Calculated properties

BaAl₂Te₄ (space group P4/nbm) by HSE06+D3 => calculated smallest direct gap 2.12 eV, calculated band gap with SOC 1.89 eV, ρ 5.07 g cm⁻³, ΔE vs. competing phases -69 meV/atom
Sm2BeGa2O7 (space group P-421m) by HSE06 (remark: 4f levels left out) => calculated smallest direct gap 5.25 eV, calculated band gap with SOC 5.23 eV
rhombohedral LaAlO3 (space group R-3c) by HSE06 => calculated smallest direct gap 5.37 eV, calculated band gap with SOC 5.31 eV; vs lab value: band gap = 5.6 eV (single crystal, optical measurement), band gap = 5.6 eV (perovskite)
AgSbSe (space group Pnma) by HSE06 => calculated smallest direct gap 0.62 eV
LuTa₃O₉ (space group P2₁/m) by HSE06 => calculated smallest direct gap 4.30 eV, calculated band gap with SOC 4.10 eV, ρ 9.57 g cm⁻³, ΔE vs. competing phases 9 meV/atom
Al₄SnO₇ (space group Pmn2₁) by HSE06 => calculated smallest direct gap 5.10 eV
Mg₂MnWO₆ (space group R3) by HSE06 => calculated smallest direct gap 3.12 eV, calculated band gap with SOC 2.99 eV
Cu₂HgSiSe₂S₂ (space group C2) by HSE06 => calculated smallest direct gap 1.20 eV, calculated band gap with SOC 1.19 eV
calcium tin oxide (space group Pnma) by HSE06 => calculated smallest direct gap 4.28 eV
Mg2ZnSeS2 (space group Cmc21) by HSE06+D3 => calculated smallest direct gap 4.00 eV, calculated band gap with SOC 3.93 eV, ρ 3.23 g cm⁻³, ΔE vs. competing phases 95 meV/atom
BiTeSe (space group C2/m) by HSE06 => calculated smallest direct gap 0.93 eV
LaBiO3 (space group R3c) by HSE06 => calculated smallest direct gap 4.50 eV, calculated band gap with SOC 3.91 eV
Ga2GeSe (space group I-42d) by r²SCANh => calculated smallest direct gap 1.34 eV, ρ 5.12 g cm⁻³, ΔE vs. competing phases -9 meV/atom
YGaSe3 (space group Cmc21) by HSE06 => calculated smallest direct gap 2.11 eV
2H delafossite copper gallium oxide by HSE06 => calculated smallest direct gap 3.83 eV; vs lab value: CuGaO2 (Pna21): optical gap = 1.47 eV (at an unstated temperature, by diffuse reflectance, on a powder)
Li₄HfS₄ (space group I4̄2m) by HSE06 => calculated smallest direct gap 4.59 eV, calculated band gap with SOC 4.15 eV
MgHgSeS (space group P3m1) by HSE06 => calculated smallest direct gap 1.28 eV, calculated band gap with SOC 1.16 eV
Bi₃SbS₆ (space group P2₁/m) by HSE06 => calculated smallest direct gap 1.64 eV, calculated band gap with SOC 1.22 eV
RaSc₂O₄ (space group Pnma) by HSE06 => calculated smallest direct gap 4.62 eV, calculated band gap with SOC 4.53 eV
Cd5ZnO6 (space group P31m) by HSE06 => calculated smallest direct gap 1.23 eV
Ba7CaGe8O24 (space group P1) by HSE06 => calculated smallest direct gap 5.50 eV, calculated band gap with SOC 5.39 eV, ρ 4.85 g cm⁻³, ΔE vs. competing phases 36 meV/atom
pyrochlore praseodymium stannate by HSE06 (remark: 4f levels left out) => calculated smallest direct gap 4.45 eV, calculated band gap with SOC 4.44 eV
chalcopyrite-type ZGP by HSE06 => calculated smallest direct gap 2.04 eV; vs lab value: smallest direct gap = 2.34 eV (300 K, reflectance spectra)
Al₂SnTe (space group I4̄2d) by HSE06 => calculated smallest direct gap 1.72 eV, calculated band gap with SOC 1.46 eV
Ti₂Sn₃O₁₀ (space group Cmm2) by HSE06 => calculated smallest direct gap 3.59 eV
AlN (space group Fm-3m) by HSE06 => calculated smallest direct gap 7.26 eV; vs lab value: AlN (F-43m): smallest direct gap = 5.93 eV (film, spectroscopic ellipsometry)
Zn₃Ta₂O₈ (space group C2/c) by HSE06 => calculated smallest direct gap 5.45 eV; vs lab value: band gap = 4.5 eV (powder, UV-Vis diffuse reflectance)
BaW2O6(TeO3) (space group Pnma) by HSEsol => calculated smallest direct gap 4.24 eV, calculated band gap with SOC 4.08 eV, ρ 6.87 g cm⁻³, ΔE vs. competing phases -13 meV/atom
Ga3VO7 (space group R3m) by HSE06 => calculated smallest direct gap 5.02 eV, calculated band gap with SOC 4.99 eV
Sr₃MoN₄ (space group Pbca) by HSE06 => calculated smallest direct gap 3.26 eV
lithium chromium titanate (space group P4₃22) by r²SCAN+U => calculated smallest direct gap 2.64 eV
PbPo (space group Fm-3m) by HSE06 => calculated smallest direct gap 0.67 eV